First-principles data

formula, space group, system, method, result, expt.
monoclinic ZrO2(001) slab, -, 10.4 Å slab, HSE06@PBE, theoretical electronic band gap 5.44 eV, bulk ZrO2 (P21/c): band gap 5.5 eV
In2GaAlAs4, "Cm, monoclinic", -, LDA, theoretical electronic band gap 0.00 eV, -
α-Ge3N4, -, "C_N (site 3 of 4), 1-in-16 replacement", HSE06@PBE, theoretical widest gap in the density of states around EF 1.964 eV; theoretical highest occupied to lowest unoccupied eigenvalue gap 1.964 eV; net spin magnetization integrated over the cell 1 Bohr magnetons; largest local magnetic moment (spin contribution) 0.249 Bohr magnetons, -
Zn2SeTe, R3m, -, HSE06@PBE, theoretical electronic band gap 1.26 eV, "ZnSe0.5Te0.5 (alloy, F-43m): band gap 2.12 eV"